## trigonal In₂Al₂PSb₃ [P3m1, trigonal]
HSE results
atomic volume: 30 Å^3/atom

## trigonal YTi₂N₃ [P3̄m1, trigonal]
r2SCAN+SOC results
atomic volume: 11 Å^3/atom

## CaCo2Si2 [I4/mmm]
r²SCAN results
atomic volume: 15 Å^3/atom

## rhombohedral Ca₂BiBr [R3̄m, rhombohedral], uniaxially strained by +1% along [0001]
r2SCAN+SOC results
atomic volume: 33 Å^3/atom

## hexagonal SrCu₂Al₉ [P6/mmm, hexagonal]
r²SCAN results
atomic volume: 18 Å^3/atom

## orthorhombic BaPbHf₂O₆ [Imm2, orthorhombic]
r²SCAN results
atomic volume: 14 Å^3/atom

## trigonal Rh₂CoAl₃ [P3̄m1, trigonal]
GGA-PBEsol results
atomic volume: 13 Å^3/atom

## cubic ScTiRe₄ [F4̄3m, cubic]
r²SCAN results
atomic volume: 17 Å^3/atom

## rhombohedral Zr₃TaC₂N₂ [R3̄m, rhombohedral]
PET-OMat-S (machine-learned potential) results
atomic volume: 12 Å^3/atom

## cubic Sc₃GeO [Pm3̄m, cubic]
GGA-PBEsol results
atomic volume: 16 Å^3/atom

## orthorhombic Cu₂In [Cmcm, orthorhombic], under biaxial strain of +1% in the (001) plane
HSE results
atomic volume: 16 Å^3/atom

## monoclinic PbZn₃TeSe₂S [Pm, monoclinic]
r2SCAN+SOC results
atomic volume: 26 Å^3/atom

## tetragonal InGa₂AsSb₂ [I4̄m2, tetragonal]
r²SCAN results
atomic volume: 29 Å^3/atom

## orthorhombic TiCu₂ [Cmcm, orthorhombic]
vdW-DF-cx results
atomic volume: 13 Å^3/atom

## orthorhombic RuCuAl₂ [Cmme, orthorhombic]
MS0 results
atomic volume: 13 Å^3/atom

## tetragonal BaCa₃S₄ [P4/mmm, tetragonal], under 2 GPa
MACE-MPA-0 (machine-learned potential) results
atomic volume: 25 Å^3/atom

## tetragonal InAlSb₂ [P4̄m2, tetragonal]
GGA-PBEsol results
atomic volume: 32 Å^3/atom

## HfSi4C5 [P3m1]
SevenNet-0 (machine-learned potential) results
atomic volume: 11 Å^3/atom

## super-Cmcm InSb
MACE-MPA-0 (machine-learned potential) results
remark: doubtful: it relaxed to a cell whose proportions differ from the given one's by over 8%
atomic volume: 29 Å^3/atom
experimental value: InSb (F-43m): volume 33.85 Å³/atom (diffraction)

## Li2ScO6I [R-3], at 8 GPa
r²SCAN results
atomic volume: 10 Å^3/atom

## TiAl3 [P63/mmc]
r²SCAN results
atomic volume: 16 Å^3/atom

## tetragonal Ca₂LaAgF₈ [I4/mmm, tetragonal]
r²SCAN results
atomic volume: 15 Å^3/atom

## Rb2CrH5 [P4/mmm]
optPBE-vdW results
remark: not the ground state
atomic volume: 18 Å^3/atom

## trigonal Cu₂Ga₃ [P3̄m1, trigonal]
HSE results
atomic volume: 15 Å^3/atom

## delafossite CuFeO₂ [R3̄m, rhombohedral]
AM05 results
remark: doubtful: it relaxed to a cell whose proportions differ from the given one's by over 8%
atomic volume: 10 Å^3/atom
experimental value: volume 11.41 Å³/atom (diffraction)

## trigonal AgCu₃Ga₂ [P3m1, trigonal]
PET-OMat-S (machine-learned potential) results
atomic volume: 14 Å^3/atom

## monoclinic WOBr₂I₂ [C2/m, monoclinic]
r2SCAN+rVV10 results
atomic volume: 28 Å^3/atom

## rhombohedral Al₃C [R3̄m, rhombohedral]
GGA-PBEsol results
atomic volume: 13 Å^3/atom

## cubic Pt₃Si [Pm3̄m, cubic]
r2SCAN+rVV10 results
atomic volume: 14 Å^3/atom

## orthorhombic Rb₂PdOSe [Imm2, orthorhombic]
HSE results
atomic volume: 24 Å^3/atom

## orthorhombic Zr₂Zn₃Si [Pmm2, orthorhombic]
HSE12s results
atomic volume: 17 Å^3/atom

## orthorhombic Ta₂NbAsN₂ [Amm2, orthorhombic]
HSE results
atomic volume: 13 Å^3/atom